Simulation summary

PBE+D3 run on cubic GaNb4S8 (F-43m, no. 216) finished: computed band gap = 0.00 eV [observed: band gap = 0.13 eV (cubic lacunar spinel, single crystal, 300 K, infrared reflectivity)]
hybrid DFT (HSE06) run on cubic rubidium calcium trifluoride finished: isotropic shear modulus = 28.1 GPa, isotropic Young's modulus = 71.1 GPa, isotropic Poisson's ratio = 0.266, elastic constant C11 = 108 GPa, elastic constant C12 = 21.8 GPa, elastic constant C13 = 21.8 GPa [observed: shear modulus = 27.28 GPa (cubic perovskite, 298 K, Hill average of measured single-crystal elastic constants, ultrasonic pulse), Poisson's ratio = 0.27 (perovskite, 298 K, Hill average of measured single-crystal constants, ultrasonic pulse)]
optB86b-vdW run on Ba (Im-3m) finished: isotropic shear modulus = 6.17 GPa, isotropic Young's modulus = 15.2 GPa, isotropic Poisson's ratio = 0.233, elastic constant C11 = 12.9 GPa, elastic constant C12 = 7.8 GPa, elastic constant C13 = 7.8 GPa [observed: shear modulus = 4.86 GPa, Young's modulus = 12.7 GPa (293 K, low reliability), Poisson's ratio = 0.28 (bcc), C11 = 12.6 GPa (single crystal), C12 = 8 GPa (single crystal)]
DFT (r2SCAN) run on NaCl-type barium monosulfide finished: formation energy = -2.43 eV per atom [observed: formation enthalpy = -460 kJ/mol (298 K, tabulated standard enthalpy)]